First-principles data

Sr3GeO (space group Pnma)
functional: HSE06 hybrid DFT
calculated maximum bandgap in the neighbourhood of the Fermi energy: 0.736 eV
calculated gap between the highest occupied and lowest unoccupied levels: 0.736 eV

monoclinic Cu2CdSnSTe3 (space group Cm, monoclinic), Se_{Te} (site 2 of 2), 1/12 substitution
functional: HISS
remark: doubtful
calculated maximum bandgap in the neighbourhood of the Fermi energy: 1.202 eV

monoclinic In3Ga3PAs5 (space group Cm, monoclinic)
functional: r2SCAN meta-GGA
calculated maximum bandgap in the neighbourhood of the Fermi energy: 0.441 eV
calculated gap between the highest occupied and lowest unoccupied levels: 0.441 eV

monoclinic Mg3Cd3S5Se (space group Pm, monoclinic), neutral V_{Mg} (site 1 of 3), 24 atoms per supercell
functional: r2SCAN50
calculated maximum bandgap in the neighbourhood of the Fermi energy: 1.337 eV
calculated gap between the highest occupied and lowest unoccupied levels: 0.000 eV
maximum site-projected spin moment: 0.436 μ_B

Zn2SnSi2O8 (space group C2/m)
functional: HSE06 hybrid DFT
calculated maximum bandgap in the neighbourhood of the Fermi energy: 3.553 eV
calculated gap between the highest occupied and lowest unoccupied levels: 3.553 eV

CaV2O5 (space group Pmmn), Mn substituting for V, 1 in 8
functional: GW (G0W0 from r2SCAN)
remark: doubtful
calculated maximum bandgap in the neighbourhood of the Fermi energy: 1.434 eV

monoclinic CdZn3S3Se (space group Cm, monoclinic), neutral S_{Se}, 32 atoms per supercell
functional: r2SCAN meta-GGA
calculated maximum bandgap in the neighbourhood of the Fermi energy: 2.086 eV
calculated gap between the highest occupied and lowest unoccupied levels: 2.086 eV

orthorhombic SiO2 (space group Cmc21, orthorhombic), N_{O} (site 2 of 5), 1/16 substitution
functional: r2SCANh
calculated maximum bandgap in the neighbourhood of the Fermi energy: 3.548 eV
calculated gap between the highest occupied and lowest unoccupied levels: 2.770 eV
net spin magnetisation per cell: 1 μ_B
maximum site-projected spin moment: 0.620 μ_B
measured: undoped SiO2 (phase not stated): band gap = 9.0 eV (300 K)

In5GaP3As3 (space group Pmm2), neutral Ga interstitial, 24-atom cell
functional: HSE06 hybrid DFT
calculated maximum bandgap in the neighbourhood of the Fermi energy: 0.255 eV
calculated gap between the highest occupied and lowest unoccupied levels: 0.000 eV

triclinic In5AlAs2Sb4 (space group P1, triclinic), neutral As_{Sb} (site 4 of 4), 36 atoms per supercell
functional: HISS
calculated maximum bandgap in the neighbourhood of the Fermi energy: 0.474 eV
calculated gap between the highest occupied and lowest unoccupied levels: 0.474 eV

monoclinic mercury phosphide (HgP2) (space group Cm, monoclinic), As_{P} (site 2 of 2), 1/24 substitution
functional: GW (G0W0 from r2SCAN)
calculated maximum bandgap in the neighbourhood of the Fermi energy: 1.012 eV
calculated gap between the highest occupied and lowest unoccupied levels: 1.012 eV

orthorhombic intermetallic ScTaCo2Bi2 (space group Pmn21, orthorhombic), Lu_{Sc}, 1/4 substitution
functional: PBEsol0
calculated maximum bandgap in the neighbourhood of the Fermi energy: 1.726 eV
calculated gap between the highest occupied and lowest unoccupied levels: 1.726 eV

chalcopyrite AgGaSe2, Cu_{Ag}, 1/10 substitution
functional: DD-RSH-CAM
calculated maximum bandgap in the neighbourhood of the Fermi energy: 1.851 eV
calculated gap between the highest occupied and lowest unoccupied levels: 1.851 eV
measured: undoped AgGaSe2 (I-42d): band gap = 1.7 eV (optical absorption edge)

LuF3 (space group Pm-3m), neutral F vacancy, 32-atom cell
functional: r2SCAN meta-GGA
calculated maximum bandgap in the neighbourhood of the Fermi energy: 4.372 eV
calculated gap between the highest occupied and lowest unoccupied levels: 1.076 eV

Sc3PdAg3O8 (space group C2/m), neutral Sc vacancy (site 1 of 2), 30-atom cell
functional: HSE06 hybrid DFT
calculated maximum bandgap in the neighbourhood of the Fermi energy: 0.464 eV
calculated gap between the highest occupied and lowest unoccupied levels: 0.304 eV
net spin magnetisation per cell: 3 μ_B
maximum site-projected spin moment: 0.406 μ_B

orthorhombic indium aluminum phosphide (InAlP2) (space group Aem2, orthorhombic), neutral V_{P} (next to 2 Al and 2 In), 32 atoms per supercell
functional: HSE06 hybrid DFT
calculated maximum bandgap in the neighbourhood of the Fermi energy: 0.976 eV
calculated gap between the highest occupied and lowest unoccupied levels: 0.000 eV
measured: Al0.5In0.5P (alloy, F-43m): smallest direct gap = 2.69 eV (film, 5 K)

Ba3Sr4O7 (space group Immm), Pb substituting for Sr (site 2 of 2), 1 in 8
functional: HLE16
calculated maximum bandgap in the neighbourhood of the Fermi energy: 4.019 eV
calculated gap between the highest occupied and lowest unoccupied levels: 4.019 eV

monoclinic lead tin sulfide (PbSnS2) (space group P21/c, monoclinic)
functional: HSE06 hybrid DFT
calculated maximum bandgap in the neighbourhood of the Fermi energy: 1.519 eV
calculated gap between the highest occupied and lowest unoccupied levels: 1.519 eV
measured: PbSnS2 (Pnma): optical gap = 1.05 eV

K4Ta3NbO12 (space group R-3m), Ca substituting for K (site 1 of 2), 1 in 8
functional: HSE06 hybrid DFT
calculated maximum bandgap in the neighbourhood of the Fermi energy: 3.379 eV
calculated gap between the highest occupied and lowest unoccupied levels: 0.000 eV

tetragonal potassium calcium magnesium arsenide (K2CaMgAs2) (space group P-4m2, tetragonal), Si_{As}, 1/8 substitution
functional: DD-r2SCANH
calculated maximum bandgap in the neighbourhood of the Fermi energy: 1.487 eV
calculated gap between the highest occupied and lowest unoccupied levels: 1.487 eV
net spin magnetisation per cell: 1 μ_B
maximum site-projected spin moment: 0.464 μ_B

monoclinic Ga4Al4AsSb7 (space group Cm, monoclinic)
functional: TASK
calculated maximum bandgap in the neighbourhood of the Fermi energy: 1.055 eV
calculated gap between the highest occupied and lowest unoccupied levels: 1.055 eV

trigonal cadmium mercury zinc sulfide (CdHg3Zn2S6) (space group P3m1, trigonal)
functional: HSE06 hybrid DFT
calculated maximum bandgap in the neighbourhood of the Fermi energy: 1.211 eV
calculated gap between the highest occupied and lowest unoccupied levels: 1.211 eV

cubic cesium strontium fluoride (CsSrF3) (space group Pm-3m, cubic), Sc_{Sr}, 1/8 substitution
functional: r2SCAN+D3(BJ)
remark: doubtful: the moment doesn't fit the electron count, so bands are partly filled on this k-mesh
calculated maximum bandgap in the neighbourhood of the Fermi energy: 7.164 eV
calculated gap between the highest occupied and lowest unoccupied levels: 0.000 eV

Na20Pd10S19O (space group Cm)
functional: vdW-DF-cx
calculated maximum bandgap in the neighbourhood of the Fermi energy: 0.925 eV
calculated gap between the highest occupied and lowest unoccupied levels: 0.925 eV